Simulation summary

Task: estimate the r2SCAN+rVV10 result for Ca₂PbS₃ [P3̄m1, trigonal].
Answer: atomic volume 24.0 Å^3/atom

Task: estimate the r2SCAN+rVV10 result for CaO2 [C2/c].
Answer: atomic volume 12.5 Å^3/atom

Q: What does DFT-r2SCAN give for MnOsAl3 [P4/mmm]?
A: The atomic volume is 13.8 Å^3/atom.

Task: estimate the DFT-r2SCAN result for Y₂NiBe₂Si [Pmm2, orthorhombic].
Answer: atomic volume 17.2 Å^3/atom

Task: estimate the r2SCAN+rVV10 result for BaCaHgSb₂ [Cmc2₁, orthorhombic].
Answer: atomic volume 33.8 Å^3/atom

Task: estimate the DFT-r2SCAN result for KAgMo₆S₆ [P6̄, hexagonal].
Answer: atomic volume 21.2 Å^3/atom

Task: estimate the DFT-r2SCAN result for MgAuSb [I4̄c2, tetragonal].
Answer: atomic volume 22.1 Å^3/atom

Q: What does DFT-r2SCAN give for Ni₃InGaGe [P6̄m2, hexagonal]?
A: The atomic volume is 14.7 Å^3/atom.

Q: What does DFT-r2SCAN give for YNi₄As₂ [P4₂/mnm, tetragonal]?
A: The atomic volume is 13.8 Å^3/atom.

Q: What does r2SCAN+rVV10 give for Sr3Si4As [R-3m]?
A: The atomic volume is 25.1 Å^3/atom.

Q: What does DFT-PBEsol give for Cu₂Ga₄Bi [I4/mmm, tetragonal]?
A: The atomic volume is 18.1 Å^3/atom.

Task: estimate the DFT-HSE06 result for GeOCl2 [Pna21].
Answer: atomic volume 32.4 Å^3/atom

Q: What does r2SCAN+U give for BeTi₂O₃ [P6̄2m, hexagonal]?
A: The atomic volume is 9.8 Å^3/atom.

Q: What does DFT-PBEsol give for Cu₆BeSe₂ [P4̄m2, tetragonal]?
A: The atomic volume is 13.9 Å^3/atom.

Q: What does HSEsol give for YTiWO₅N [Pna2₁, orthorhombic]?
A: The atomic volume is 11.4 Å^3/atom.

Q: What does DFT-r2SCAN give for Sc2GaAl [Amm2]?
A: The atomic volume is 19.8 Å^3/atom.

Task: estimate the DFT-r2SCAN result for LuCuTe₂ [R3m, rhombohedral].
Answer: atomic volume 28.0 Å^3/atom

In experiments on PbMo6S8 (R-3), the volume is 18.63 Å³/atom (diffraction).
Q: What does DFT-r2SCAN give for PbMo6S8 [R-3]?
A: The atomic volume is 19.2 Å^3/atom.

Task: estimate the DFT-r2SCAN result for Sr₃MoO₆ [P1, triclinic].
Answer: atomic volume 14.2 Å^3/atom

Task: estimate the DFT-r2SCAN result for Ho₂Ir [Pnma, orthorhombic].
Answer: atomic volume 23.6 Å^3/atom

Q: What does r2SCAN+D4 give for Bi₂Ge₃Se₆ [P2₁, monoclinic]?
A: The atomic volume is 26.9 Å^3/atom.

Task: estimate the DFT-r2SCAN result for LiTb3Ir2 [P-3m1].
Answer: atomic volume 20.7 Å^3/atom

Task: estimate the DFT-r2SCAN result for Mg₂ZrIr [Fm3̄m, cubic].
Answer: atomic volume 17.4 Å^3/atom

Task: estimate the DFT-r2SCAN result for TlRh₅S₈ [P1̄, triclinic].
Answer: atomic volume 18.8 Å^3/atom